DFT results

Formula; Symmetry; System; Functional; Remark; Result; experiment
Co3Pd2Ge3; P3m1; on the lattice of Co3Pd2Ni3; HSE03; -; calculated band gap Eg 0.00 eV; -
tetragonal MgCd6ZnS8; P-42m, #111; 4 GPa; r²SCAN; -; orientationally averaged effective hole mass (harmonic average) 0.434 mₑ; -
monoclinic AgFeI4; C2, #5; -; GGA-PBEsol; -; atomic volume 36.2 Å3/atom; -
tetragonal K3AsS4; I-42m, #121; -; HSE; -; calculated smallest valence-to-conduction band gap at the same k-point 3.482 eV; -
orthorhombic K2PtI3Br; Amm2, #38; -; GGA-PBEsol; without LO-TO splitting; top zone-centre optical mode 211 cm-1; -
hexagonal CoIn8; P-62m, #189; -; LDA; doubtful: it includes the strain energy of another functional's geometry; formation energy 0.03 eV per atom; -
tetragonal Sr2RhFeSi2; P-4m2, #115; -; SCAN; -; mean density of states in a window of roughly ±0.2 eV centred on EF 0.706 states/eV per atom; -
tetragonal Hf2Co2Cu; P4/mbm, #127; -; GGA-PBEsol; -; "mean density of states in a window of roughly ±0.2 eV centred on EF 0.990 states/eV per atom; arithmetic mean of the Voigt and Reuss shear moduli 43.98 GPa; VRH Young's modulus 121.2 GPa; single-crystal elastic constant C11 202.6 GPa; single-crystal elastic constant C12 129.7 GPa; single-crystal elastic constant C13 158.2 GPa"; -
monoclinic KC2N2I; C2/m, #12; ε_[010] = -1%, uniaxial; DD-RSH-CAM; -; calculated band gap Eg 7.75 eV; -
rhombohedral Ga4BP5; R3m, #160; 6 GPa; GGA-PBEsol; -; atomic volume 17.4 Å3/atom; -
ZnPb3Se2Te2; R3m; -; r²SCAN; -; orientationally averaged effective hole mass (harmonic average) 0.713 mₑ; -
MoO3; P6/mmm; -; HSE; -; calculated band gap Eg 0.00 eV; MoO3 (orthorhombic alpha-MoO3, Pnma): band gap 3.2 eV